| formula | symmetry | case | method | remark | result | measured |
|---|---|---|---|---|---|---|
| C$_{16}$H$_{24}$Cl$_{2}$N$_{2}$O$_{4}$ | P-1, #2 | - | HSE06+D3 | - | lattice constant a 5.205 Å; lattice constant b 8.727 Å; density 1.508 g/cm³; mean distance to the nearest neighbour 1.149 Å; shortest distance from O to its first shell of neighbours 1.240 Å; longest distance from O to its first shell of neighbours 1.256 Å | a = 5.124, b = 8.706, c = 10.451 Å (on the paper's own axes) |
| PdPt4Ni3 | I4/mmm | +1.5% biaxial strain in the (110) plane | DFT-PBEsol | - | lattice constant a 3.815 Å; lattice constant c 14.95 Å; density 16.23 g/cm³; mean distance to the nearest neighbour 2.623 Å; shortest distance from Pd to its first shell of neighbours 2.661 Å; longest distance from Pd to its first shell of neighbours 2.734 Å | - |
| SnZn$_{8}$Sr$_{4}$GeSi$_{6}$ | I-42m, #121 | at 5 GPa | DFT-r2SCAN | - | lattice constant a 5.993 Å; lattice constant c 20.77 Å; density 5.492 g/cm³; mean distance to the nearest neighbour 2.604 Å; shortest distance from Zn to its first shell of neighbours 2.374 Å; longest distance from Zn to its first shell of neighbours 2.646 Å | - |
| PdMn$_{2}$Ti$_{3}$ | P4/mmm, #123 | - | DFT-PBEsol | - | lattice constant a 2.984 Å; lattice constant c 9.086 Å; density 7.385 g/cm³; mean distance to the nearest neighbour 2.545 Å | - |
| C34H28N4 | C2/m | - | r²SCAN+D3(BJ) | - | lattice constant a 19.11 Å; lattice constant c 12.62 Å; density 1.282 g/cm³; mean distance to the nearest neighbour 1.165 Å; β of the conventional cell 127.4 °; shortest distance from N to its first shell of neighbours 1.154 Å | c = 12.88 Å (single crystal, 296 K, single-crystal X-ray diffraction, on the paper's own axes) |
| Pd$_{3}$YbB$_{2}$ | P6/mmm, #191 | - | DFT-r2SCAN | doubtful: two programs disagree under PBEsol | lattice constant a 5.401 Å | - |
| Ta$_{2}$B | I4/mcm, #140 | - | DFT-r2SCAN | - | lattice constant a 5.790 Å; lattice constant c 4.873 Å; density 15.15 g/cm³; mean distance to the nearest neighbour 2.464 Å; shortest distance from Ta to its first shell of neighbours 2.477 Å; longest distance from Ta to its first shell of neighbours 3.110 Å | a = 5.785 Å (CuAl2 type), density = 15.21 g/cm³ (tetragonal, theoretical density from lattice) |
| In$_{3}$AuTi$_{4}$ | P4/mmm, #123 | - | DFT-r2SCAN | - | lattice constant a 2.979 Å; lattice constant c 16.58 Å; density 8.274 g/cm³; mean distance to the nearest neighbour 2.923 Å | - |